Calculated properties

formula & space group & system & theory & remark & result & experimental value \\
\hline
BaFScSe2 & P4/mmm & - & PET-MAD-S 1.6 (machine-learned potential) & - & K_0 62 GPa & - \\
MgCd2Te3 & Cc & - & DFT-PBEsol & - & cell volume per atom 34 Å³/atom & - \\
TlGaAlP3 (thallium gallium aluminum phosphide) & P3m1 & - & DFT-PBEsol & - & stiffness matrix element C13 39.99 GPa; stiffness matrix element C33 149.1 GPa; stiffness matrix element C44 34.63 GPa; Poisson's ratio ν_H in the Hill approximation 0.273; polycrystalline P-wave velocity 5.090 km s⁻¹; transverse elastic wave velocity in the polycrystal 2.844 km s⁻¹ & - \\
Zn2TiO4 (zinc titanium oxide) & Imma & - & SevenNet-l3i5+D3(BJ) (machine-learned potential) & - & lowest ω_opt(Γ) (< 0 if imaginary) -67.41 cm⁻¹ & - \\
wurtzite GaP & - & -0.75% biaxial strain in the (11-20) plane & DFT-HSE06 & - & calculated lowest direct band-gap energy E_dir 2.139 eV & GaP (wurtzite, P63mc): band gap 2.13 eV (nanostructure, 4 K) \\
Si7Ge5P16 & P1 & - & DFT-HSE06 & doubtful: it includes the strain energy of another functional's geometry & Si3P4–Ge3P4 mixing energy (P31c endmembers as reference) 1.936 meV atom⁻¹ & - \\
Ta-V-W-Cr compound Ta2V2WCr & P4mm & - & DFT-HSE06 & - & electronic DOS in a window of about ±0.2 eV centered on the Fermi energy 0.879 states/eV per atom & - \\
purple plague (AuAl2) & Fm-3m & - & DFT-PBEsol & - & electronic DOS in a window of about ±0.2 eV centered on the Fermi energy 0.304 states/eV per atom; mean Fermi velocity ⟨v_F⟩ 10.97 10⁵ m/s & - \\
Cd2ZnS3 & P63mc & - & GW (G0W0@r²SCAN) & - & calculated bandgap energy 2.5 eV & - \\
Ga2N4SiSr & I-42m & - & DFT-PBEsol & - & Debye temperature from elastic constants 537.9 K & - \\
KGaF4 & P4/mmm & - & DFT-HSE06 & doubtful: two programs disagree under PBEsol & cell volume per atom 15 Å³/atom & KGaF4 (Pnma): volume 14.56 Å³/atom (diffraction) \\
Mg-Sc-In compound MgSc2In & Fm-3m & - & TPSS & - & electronic DOS in a window of about ±0.2 eV centered on the Fermi energy 0.839 states/eV per atom; mean Fermi velocity ⟨v_F⟩ 2.433 10⁵ m/s & - \\
monoclinic Lu2O3 & - & - & DFT-r2SCAN & - & lowest ω_opt(Γ) (< 0 if imaginary) 65.81 cm⁻¹ & - \\
AsMgN4P & Cc & - & DFT-PBEsol & - & electron effective mass 0.44 m₀ & - \\
Cs4GaI5 (cesium gallium iodide) & I4 & - & DFT-PBEsol & - & shear modulus (VRH average) 4.51 GPa; polycrystalline Young's modulus (Hill) 11.76 GPa; stiffness matrix element C11 22.55 GPa; stiffness matrix element C12 5.53 GPa; stiffness matrix element C13 3.11 GPa & - \\
Cu4OSe & P-43m & - & DFT-HSE06 & - & cell volume per atom 18 Å³/atom & - \\
La2InS4Cl & C2/m & - & DFT-PBEsol & doubtful & average high-frequency dielectric constant 8.154; long-wavelength index of refraction (isotropic average) 2.856 & - \\
NaLa2AgTe4 (sodium lanthanum silver telluride) & P2/m & - & GW (G0W0@PBE) & - & calculated lowest direct band-gap energy E_dir 1.851 eV & - \\
Sc-Zr-In compound Sc2ZrIn & P4/mmm & -1% biaxial strain in the (001) plane & DFT (LDA) & - & lowest ω_opt(Γ) (< 0 if imaginary) 106.5 cm⁻¹ & - \\
Hf2Ir2BiSb (hafnium iridium bismuth antimonide) & P-4m2 & - & DFT (LDA) & - & HfIrSb–HfIrBi mixing energy (F-43m endmembers as reference) 2.663 meV atom⁻¹ & - \\
Au-Pd-In compound AuPd2In & I4/mmm & - & PET-OMAD-S (machine-learned potential) & - & cell volume per atom 16 Å³/atom & - \\
ordered Sn0.5Ge3.5C & I-4m2 & +1% biaxial strain in the (100) plane & DFT-HSE06 & - & calculated bandgap energy 0.0 eV & - \\
NaSc2BiO6 & R3 & at 4 GPa & revPBE0+SOC & - & lowest ω_opt(Γ) (< 0 if imaginary) 150.5 cm⁻¹ & - \\
HfTiAuCu & P4mm & - & PET-OMat-S (machine-learned potential) & - & K_0 133 GPa & - \\
tetragonal YNbO4 & I41/a & +1.5% uniaxial strain along [001], other dimensions held & r²SCAN+D3(BJ) & - & strain energy E_s 1.862 meV atom⁻¹; longitudinal stress in uniaxial tension (+) or compression (−) 3.196 GPa & - \\
Al5Sb3Te3 & Pmm2 & - & PET-MAD-S 1.6 (machine-learned potential) & - & cell volume per atom 31 Å³/atom & - \\
BeZnSe2 (beryllium zinc selenide) & R3m & +3% uniaxial strain along [0001], other dimensions held & LC-ωPBE & - & calculated lowest direct band-gap energy E_dir 7.862 eV & - \\
Sc2AuCuGe2 (scandium gold copper germanide) & P3m1 & - & PET-OMAD-S (machine-learned potential) & - & enthalpy of formation -0.8 eV atom⁻¹ & - \\
RuSeTe & Pmn21 & - & DFT (LDA) & doubtful: it includes the strain energy of another functional's geometry & enthalpy of formation -0.4 eV atom⁻¹ & - \\
AsGaN2Sb2 & P3m1 & on the lattice of In2GaN2As & SCAN & - & electronic DOS in a window of about ±0.2 eV centered on the Fermi energy 0.352 states/eV per atom & - \\
Ti-Pd-Pt-In compound TiPdPtIn & F-43m & - & DFT-r2SCAN & - & cell volume per atom 16 Å³/atom & - \\
AsBeGe2MgP3 & P1 & - & DFT-PBEsol & - & harmonic average of the effective mass of holes over crystal directions 0.269 m₀; shear modulus (VRH average) 40.45 GPa; polycrystalline Young's modulus (Hill) 102.7 GPa; maximum zone-centre phonon frequency ω_max of the modelled cell 532.6 cm⁻¹; MgBeGe2P4–MgBeGe2As4 mixing energy (I-4 endmembers as reference) 2.09 meV atom⁻¹; Poisson's ratio ν_H in the Hill approximation 0.270 & - \\